Calculated properties

| Compound | Symmetry | Theory | Result | measured |
|---|---|---|---|---|
| Cs2MgZnSTe2 | #8 | r2SCAN | density 4.299 g/cm³; mean distance to the nearest neighbour 2.769 Å; lattice constant a 14.19 Å; lattice constant b 4.528 Å; lattice constant c 9.012 Å; β of the conventional cell 121.0 ° | - |
| ordered Mg0.5Zn1.5Ag | #191 | r2SCAN | density 7.079 g/cm³; mean distance to the nearest neighbour 2.673 Å; lattice constant a 5.136 Å; lattice constant c 4.478 Å; mean distance from the Ag site to its 6 nearest neighbours 2.686 Å | - |
| Mg2Zn4SeTe5 | #156 | r2SCAN | density 4.869 g/cm³; mean distance to the nearest neighbour 2.632 Å; lattice constant a 4.341 Å; lattice constant c 21.46 Å; mean distance from the Mg site to its 4 nearest neighbours 2.747 Å | - |
| MgSc2HfO6 | #148 | r2SCAN | density 5.344 g/cm³; mean distance to the nearest neighbour 2.061 Å; lattice constant a 5.396 Å; lattice constant c 14.37 Å; mean distance from the Sc site to its 3 nearest neighbours 2.051 Å | - |
| Nb2Tl | I4/mmm | r2SCAN | density 10.97 g/cm³; mean distance to the nearest neighbour 2.883 Å; lattice constant a 3.519 Å; lattice constant c 9.536 Å; mean distance from the Tl site to its 10 nearest neighbours 3.033 Å | - |
| ordered Si0.5Ge0.5O2 | #109 | r2SCAN | density 5.336 g/cm³; mean distance to the nearest neighbour 1.783 Å; lattice constant a 6.081 Å; lattice constant c 5.544 Å; mean distance from the Si site to its 6 nearest neighbours 1.799 Å | - |
| TaVAsP | #44 | r2SCAN | density 9.160 g/cm³; mean distance to the nearest neighbour 2.457 Å; lattice constant a 3.258 Å; lattice constant b 3.359 Å; lattice constant c 11.19 Å; mean distance from the V site to its 6 nearest neighbours 2.470 Å | - |
| Ta2Ag | #129 | r2SCAN | density 14.73 g/cm³; mean distance to the nearest neighbour 2.825 Å; lattice constant a 3.337 Å; lattice constant c 9.513 Å; mean distance from the Ag site to its 14 nearest neighbours 3.021 Å | - |
| Cs3At2IBr3Cl3 | Cm | r2SCAN | density 4.520 g/cm³; mean distance to the nearest neighbour 2.926 Å; lattice constant a 17.61 Å; lattice constant b 6.514 Å; lattice constant c 8.669 Å; β of the conventional cell 107.4 ° | - |
| MgS | F-43m | r2SCAN | density 2.063 g/cm³; mean distance to the nearest neighbour 2.452 Å; lattice constant a 5.662 Å; mean distance from the S site to its 4 nearest neighbours 2.452 Å | a = 5.62 Å (zincblende); MgS (cubic, Fm-3m): density 2.68 g/cm³ (theoretical density) |
| HfPd | Cmcm | r2SCAN | density 12.80 g/cm³; mean distance to the nearest neighbour 2.764 Å; lattice constant a 3.304 Å; lattice constant b 10.28 Å; lattice constant c 4.352 Å; mean distance from the Hf site to its 7 nearest neighbours 2.814 Å | a = 3.33, b = 10.34, c = 4.29 Å (polycrystal, Rietveld refinement, on the paper's own axes) |
| zinc molybdenum oxide (ZnMoO4) | #15 | HSE06 | density 5.315 g/cm³; mean distance to the nearest neighbour 1.814 Å; lattice constant a 10.87 Å; lattice constant b 5.996 Å; lattice constant c 4.814 Å; β of the conventional cell 116.2 ° | ZnMoO4 (P-1): density 4.34 g/cm³ |